Calculated properties

W₅Re₂O₂₂ (No. 36) was studied in r2SCAN+U+rVV10, where its mass density equals 6.96 g/cm3 and its E_hull (compound itself excluded from the hull) equals 35 meV per atom.

Gd₆O(CO₃)₆(OH)₄ (No. 143) was studied in r2SCAN, where its calculated band gap Eg equals 4.19 eV.

Be2SeS (R3m) was studied in HSE06 with spin-orbit coupling where it matters, at 300 K, where its hole density-of-states effective mass (HSE06) equals 0.54 m0.

Within r2SCAN+rVV10, the (101̄0) surface of SrIn₂P₂ (No. 194) is found to have a surface energy per unit area of 0.84 J/m².

The (110) surface of Ge53Te (F-43m) was studied in r2SCAN, where its surface energy per unit area equals 1.01 J/m².

Ba2PbUO6 (P21/c) was studied in r2SCAN, where its calculated band gap Eg equals 1.61 eV.

As measured, YCrB4 (Pbam) has a band gap of 0.17 eV. YCrB₄ (No. 55) was studied in HSE06, where its calculated band gap Eg equals 0.00 eV.

Interstitial He in ScHf6N9 (C2/m) was studied in r2SCAN, where its He binding energy (one added atom) equals -2.45 eV, its volume occupied by a single inserted He atom equals 8.7 Å³ and its change in total cell magnetisation on addition of one helium atom equals 0.00 μB.